Ni3Sn2Sb (Cmcm), (100) surface, 17.7 Å film by HISS → calculated Eg 0.00 eV
Sc3Cu3SiGe2 (P-62m, no. 189), (10-10) face, 5.6 Å film by HSE06 → calculated Eg 0.00 eV
InGaAsSb (P2221), (110) surface, 8.6 Å film by HSE12+SOC → calculated Eg 1.62 eV
AuCu2SbS4 (Fmm2, no. 42) by HSE06 (remark: doubtful) → calculated Eg 0.35 eV
CoNiAs (P-62m, no. 189), (10-10) face, 10.4 Å film by HSE06 → calculated Eg 0.00 eV
Co3Ga2Al2 (R-3m, no. 166), (0001) face, 12.8 Å film by HISS → calculated Eg 0.00 eV
PbBiO2Cl (Cmcm), (110) surface, 20.4 Å film by LAK → calculated Eg 2.83 eV [expt.: PbBiO2Cl (Cmcm): optical gap = 2.45 eV (at an unstated temperature, by diffuse reflectance, on a powder)]
ordered GeTe0.75Se0.25 (R-3m, no. 166) by HSE06 → calculated Eg 0.28 eV
Y3Rh2Sn (P4/mmm) by vdW-DF-cx → calculated Eg 0.00 eV
V2O5 (C2/m, no. 12) by HSE06+D3 → calculated Eg 3.47 eV [expt.: V2O5 (Pmmn): optical gap = 2.31 eV (powder, diffuse reflectance)]
MgRh2Al (Fm-3m, no. 225) by MS-B86bl → calculated Eg 0.00 eV
BeZn3Te4 (P-43m, no. 215) by DD-RSH-CAM → calculated Eg 2.99 eV